crystal; space group; case; method; remark; result; experiment
Ni7Cu2; P-62m; -; EAM (force field); -; "elastic stiffness coefficient c44 30.81 GPa; Poisson's ratio from the Hill-averaged bulk and shear moduli 0.326; longitudinal wave velocity of the polycrystalline aggregate 4.718 km s⁻¹; polycrystalline transverse sound velocity 2.396 km s⁻¹; elastic Debye temperature θ_D 355.6 K"; -
ZrWV2C4; C2/m; -; HSE06; -; calculated band gap 0.00 eV; -
Ni3PtAu2Cu9; Cm; -; HSE06; -; magnetic moment 0.19 Bohr magnetons per atom; -
C6H12N2PdS4; P-1; -; HSE06+D3; -; "unit-cell edge length a 6.458 angstrom; lattice constant b 7.071 angstrom; lattice parameter c 7.571 angstrom; calculated density 2.015 g/cm³; average nearest-neighbor distance ⟨d_NN⟩ 1.274 angstrom; shortest Pd–neighbor distance in the first coordination shell 2.311 angstrom"; a = 6.482, b = 7.034, c = 7.68 Å (295 K, X-ray diffraction, on the paper's own axes)
ordered Rb0.5Na0.5PbSb0.25As0.75; Cm; +1% biaxial strain in the (001) plane; r²SCAN; -; V/N 33.7 Å³/atom; -
ZrMnRh2; P4/mmm; -; revTPSS; doubtful: it includes the strain energy of another functional's geometry; ΔE_f -0.61 eV per atom; -
FeRh2In; P4/mmm; spins parallel; GGA-PBEsol; -; "density of states N(E) averaged over approximately E_F ± 0.4 eV 0.807 states/eV per atom; spin polarization around the Fermi energy -59.54 %; maximum site-projected spin moment 3.193 μB"; -
ordered Ta0.625Nb0.375; P4/mmm; -; r²SCAN; -; ΔE_f 0.00 eV per atom; -
MnFe8Pt3; Pmmm; -; HSE06; "not the ground state; doubtful: it relaxed to a cell whose proportions differ from the given one's by over 8%"; magnetic moment 2.54 Bohr magnetons per atom; -
SnSi3O8; C2; +1.5% biaxial strain in the (001) plane; r²SCAN; doubtful; orientationally averaged effective hole mass (harmonic average) 4.499 m_e; -
MoFe2AuN; P4/mmm; -; mBEEF; -; "density of states N(E) averaged over approximately E_F ± 0.2 eV 0.617 states/eV per atom; spin polarization around the Fermi energy -53.59 %; maximum site-projected spin moment 2.772 μB"; -
TaPt6Ni2; C2/m; -; EAM (force field); -; bulk modulus B 251 GPa; -
famatinite-type Cu3SbSe4; -; -2.25% biaxial strain in the (110) plane, other dimensions held; LDA; -; density of states N(E) averaged over approximately E_F ± 0.2 eV 0.270 states/eV per atom; -
RbScGaF7; Immm; -; SevenNet-l3i5+D3(BJ) (machine-learned potential); -; "polycrystalline shear modulus in the Voigt-Reuss-Hill approximation 36.13 GPa; VRH-averaged elastic modulus E 94.51 GPa; maximum zone-centre phonon frequency ω_max of the modelled cell 566.5 cm-1; energy per atom referenced to the Amm2 atomic arrangement -9.820 meV/atom; Poisson's ratio from the Hill-averaged bulk and shear moduli 0.308; longitudinal wave velocity of the polycrystalline aggregate 5.686 km s⁻¹"; -
Sc3RhCo2; I4/mmm; at 4.5 GPa; r²SCAN; -; magnetic moment 0.12 Bohr magnetons per atom; -
Nb7Si; I4/mmm; -; TASK; -; "589 nm reflectivity 65.99 %; refractive index n (λ = 589 nm) 2.614; k at 589 nm 4.205; refractive index n (λ = 193 nm) 1.347; k at 193 nm 2.988"; -